Simulation summary

DFT-PBE predicts that SnSi2C3 in No. 8 (ε_biax = +0.75% in the (001) plane) has a V/N of 12.5 Å³/atom.
PBE+D3(BJ) gives Sb2Sr2CdFe2O8 in No. 139 a V/N of 13.9 Å³/atom.
PET-OMAD-S (machine-learned potential) gives ordered SnS0.5Te0.5 in No. 6 (ε_biax = +0.75% in the (010) plane) a V/N of 29.3 Å³/atom.
MACE-MPA-0+D3(BJ) (machine-learned potential) predicts that MoSSe in P-6m2 (+1% biaxial strain in the (0001) plane) has a V/N of 19.2 Å³/atom.
DFT-PBEsol predicts that Ti2CrN3 in No. 71 (ε_biax = -0.8% in the (001) plane) has a V/N of 8.9 Å³/atom.
DFT-PBEsol predicts that Hf2Ti3SiCN3 in Imm2 (at 6 GPa) has a V/N of 12.1 Å³/atom.
GFN1-xTB (tight binding) predicts that ordered Al0.4Ga0.6P in No. 119 has a V/N of 22.0 Å³/atom.
DFT (r2SCAN) gives WMo2C3 in P-6m2 (-2% uniaxial strain along [1-100]) a V/N of 10.3 Å³/atom.
CHGNet 0.3.0 (machine-learned potential) gives monoclinic lithium metaborate (under uniaxial strain of -0.75% in the [001] direction) (remark: doubtful: it relaxed to a cell whose proportions differ from the given one's by over 8%) a V/N of 9.9 Å³/atom. As measured, unstrained LiBO2 (P21/c) has a volume of 9.26 Å³/atom (diffraction).
DFT-PBEsol predicts that ordered Ta3Ge0.5Si0.5 in No. 200 (ε_biax = -0.5% in the (110) plane) has a V/N of 16.4 Å³/atom.
DFT-PBE gives trigonal elemental selenium a V/N of 29.5 Å³/atom. Experimentally, it has a volume of 27.26 Å³/atom (diffraction).
DFT-PBE gives YLuAl2O6 in No. 164 (ε_biax = -1% in the (0001) plane) a V/N of 11.5 Å³/atom.
DFT-PBEsol predicts that Ru2WVO8 in No. 65 has a V/N of 10.3 Å³/atom.
PET-MAD-S 1.6 (machine-learned potential) gives Sn3C in No. 164 a V/N of 23.7 Å³/atom.
DFT-PBE gives Mg5Hg2SeTe6 in No. 44 a V/N of 33.9 Å³/atom.
SevenNet-0 (machine-learned potential) predicts that PbBi in P4/mmm has a V/N of 32.0 Å³/atom.
DFT-PBEsol gives O3-NaCoO2 in R-3m a V/N of 9.3 Å³/atom.
DFT (r2SCAN) gives NbMoAl6 in No. 65 a V/N of 15.3 Å³/atom.
Stillinger-Weber (force field) gives CdHgZnSe3 in No. 8 a V/N of 26.1 Å³/atom.
PBE+D3(BJ) predicts that V2Mo2O11 in No. 166 (under uniaxial strain of -0.5% in the [0001] direction) has a V/N of 14.0 Å³/atom.
DFT (r2SCAN) gives Cu3NbSe2S2 in No. 35 (ε_biax = -1% in the (001) plane) a V/N of 21.3 Å³/atom.
DFT-PBEsol gives Cu3TeS3Cl in No. 160 a V/N of 19.4 Å³/atom. Experiment gives it a volume of 20.25 Å³/atom (diffraction).
MACE-MPA-0 (machine-learned potential) predicts that Ga2NP in No. 156 has a V/N of 16.1 Å³/atom.
SevenNet-l3i5 (machine-learned potential) gives LiAlNi4Se8 in No. 216 a V/N of 19.5 Å³/atom.
PET-OMat-S (machine-learned potential) predicts that ZrSi2O6 in No. 21 (at a pressure of 4 GPa) has a V/N of 16.8 Å³/atom.
PET-MAD-S 1.6+D3(BJ) (machine-learned potential) gives aluminium phosphide in No. 166 a V/N of 21.0 Å³/atom.
PET-OMAD-S+D3(BJ) (machine-learned potential) gives α-AlF3 in R-3c (at 6 GPa) a V/N of 9.5 Å³/atom. When AlF3 (R-3c) at ambient pressure is measured, the volume is 10.92 Å³/atom (diffraction).
DFT-PBE predicts that ordered LiTa0.5Nb0.5O3 in No. 148 has a V/N of 10.9 Å³/atom.
r²SCAN+rVV10 gives ScTaO4 in Pnc2 a V/N of 11.6 Å³/atom.
MACE-MPA-0 (machine-learned potential) gives FeCoPdNi in No. 47 (under uniaxial strain of -2% in the [100] direction) a V/N of 12.5 Å³/atom.
PBE+U gives AgPdCrF6 in P-31c a V/N of 13.9 Å³/atom.
PBE+D4 predicts that RbAgO in No. 139 has a V/N of 24.9 Å³/atom. Measurements on it find a volume of 23.74 Å³/atom (diffraction).